With r2SCAN, we obtain for GdAsTe (Pnma) a cutoff MFP giving half of the total lattice thermal conductivity at room temperature by the BTE with the r2SCAN meta-GGA of 27.2 nm, a r2SCAN BTE 4ph share of heat-carrying phonon scattering at room temperature of 5.4 % and a lattice thermal conductivity enhancement on isotopic purification at room temperature (r2SCAN) of 2.22 %.

With AMSET without the carriers' screening of phonons (r²SCAN's bands fitted to HSE06's, with spin-orbit coupling), we obtain for beta-InSe (P63/mmc) an AMSET-calculated electron mobility μe at 600 K of 230 cm²/(V s), an n-type PF_max at 600 K calculated with AMSET of 5.5 μW/(cm K²), a Seebeck coefficient calculated with AMSET at 600 K and an electron concentration of 10¹⁹ cm⁻³ of -148 μV/K, a ZT at optimal n-type doping (T = 600 K, assumed κL) of 0.27, an electron drift mobility along the second-best axis at T = 600 K from AMSET of 200 cm²/(V s) and a 1/τ_POP (electrons, pure crystal, 600 K) of 53.5 per ps.

Calculations on MgHfPt2 (Fm-3m) with r2SCAN yield a shear modulus of 46 GPa and an E of 127 GPa.

Calculations on Nd2NiMnO6 (P21/c) with PBEsol yield a full-QHA αV/3 at room temperature (PBEsol) of 7.0 ppm/K and a fraction of the positive contribution to thermal expansion canceled by modes with negative Grüneisen parameters at room temperature (PBEsol) of 1 %.

Calculations on CaPb2O3 (Pnma) with r2SCAN yield an a-axis lattice thermal conductivity at room temperature (r2SCAN, phonon BTE) of 1.77 W m-1 K-1, a phonon thermal conductivity along b at room temperature from r²SCAN Boltzmann transport calculations of 7.18 W m-1 K-1, a c-axis phonon thermal conductivity κph at room temperature (Boltzmann transport equation, r²SCAN meta-GGA) of 2.18 W m-1 K-1, a cutoff MFP giving half of the total lattice thermal conductivity at room temperature by the BTE with the r2SCAN meta-GGA of 23.4 nm, a direction-averaged phonon thermal conductivity of the isotopically pure crystal at room temperature from the Boltzmann transport equation with r2SCAN of 3.73 W m-1 K-1 and a r2SCAN BTE 4ph share of heat-carrying phonon scattering at room temperature of 8.1 %.

With PBEsol, we obtain for ErRh2B2C (I4/mmm) a shear modulus of 48 GPa and an E of 135 GPa.

With r2SCAN, we obtain for Zr2Ag (I4/mmm) an atomic volume of 21.3 Å^3/atom. In the lab, Zr2Ag (I4/mmm) shows a volume of 21.08 Å³/atom (diffraction).

Calculations on InS (P63/mmc) with r²SCAN+rVV10 yield a density of 4.64 g/cc, an energy relative to competing phases of 15 meV/atom and an atomisation energy per atom of 3.54 eV per atom. As measured, InS (orthorhombic, Pnnm) has a density of 5.2 g/cm³ (298 K).

With r²SCAN+rVV10, we obtain for La3SbO (Pm-3m) a ΔHf of -1.80 eV per atom.

Calculations on Cu2CdSiTe3S (Cm) with r²SCANh, of the electrons alone, at long wavelengths yield a n_max − n_min of 0.125 and an optical refractive index of 2.926.

Calculations on the (103) surface of YCu2Sn2 (P4/nmm) with r2SCAN yield an electron work function of 4.28 eV.

With r2SCAN, we obtain for Gd2AsO5 (P-1) (remark: the magnetic order is undecided) a total magnetic moment per atom of 0.00 Bohr magnetons per atom.